Crystal	Symmetry	Case	Theory	Remark	Result	expt.
nickel monosilicide	No. 59	-	PET-OMat-S (machine-learned potential)	without LO-TO splitting	highest phonon wavenumber at q = 0 (without LO–TO splitting) 412 1/cm	NiSi (Pnma): highest zone-centre phonon 398 cm⁻¹ (film, Raman scattering at room temperature)
Hg2Cd4S3TeSe2	No. 8	ε_biax = -3.6% in the (001) plane, all other strains zero	PBEsol	-	calculated energy band gap 0.00 eV	-
FeCu4S4	I-42m	-	WC	-	N(E) within ~0.2 eV of E_F 0.324 states/eV per atom; spin polarization P close to the Fermi level 94.57 %; largest local magnetic moment (spin contribution) 2.959 μB	-
MoZn2Al	P4/mmm	+1.5% shear strain between [100] and [001]	LDA	-	calculated energy band gap 0.00 eV	-
RhFe5	No. 12	-	optB86b-vdW	-	magnetization M 2.30 μB per atom	-
B2Al2PAs3	No. 8	-	M06-SX	-	atomic volume 17.3 A^3/atom	-
ordered AlAs0.25Sb0.75	No. 38	-	PET-MAD-S 1.6 (machine-learned potential)	-	incompressibility 54 GPa	-
GaInZnS3Te	No. 1	-	PBEsol	-	conduction-band effective mass 0.18 m_0	-
Ga2AlAg3O6	No. 12	ε_[001] = -1%, uniaxial	GW (G₀W₀@PBEsol)	-	calculated energy band gap 2.14 eV	-
MgBe3H4F4	C2	-	r²SCAN+D3(BJ)-ATM	doubtful: it includes the strain energy of another functional's geometry	E_mix (ref. BeHF and MgHF, both I212121) -2.315 meV/atom	-
InK2Br5	No. 5	-	MACE-MPA-0 (machine-learned potential)	-	shear modulus (VRH average) 2.48 GPa; Young's modulus (Voigt–Reuss–Hill average) 6.66 GPa; VRH Poisson's ratio 0.343; longitudinal acoustic velocity (polycrystalline average) 1.884 km s⁻¹; isotropic aggregate V_S 0.921 km s⁻¹; θ_D^el 88.56 K	-
NbCrSr2O6	No. 12	ε_[010] = +2%, uniaxial	PBEsol+DMFT	not the ground state	calculated energy band gap 2.46 eV	unstrained NbCrSr2O6 (Fm-3m): band gap 2.36 eV (diffuse reflectance)
SnMnMg	No. 129	-	PBEsol	-	atomic volume 18.8 A^3/atom	-
Sn3CdZnO8	No. 8	uniaxial ε_[010] = +1.5%, ε_⊥ = 0	PBEsol	without LO-TO splitting	highest phonon wavenumber at q = 0 (without LO–TO splitting) 638 1/cm	-
PbKCsF6	No. 156	ε_biax = -3% in the (0001) plane, all other strains zero	r2SCAN	-	minimum optical phonon frequency ω_min at the Γ point (imaginary modes negative) 20.45 1/cm; average ε_∞ 2.353; static refractive index n(0) averaged over directions 1.534; refractive index difference n_e − n_o -0.021	-
Sn2Mg2P3As	No. 5	+0.75% biaxial strain parallel to (001)	HISS	-	calculated energy band gap 2.35 eV	-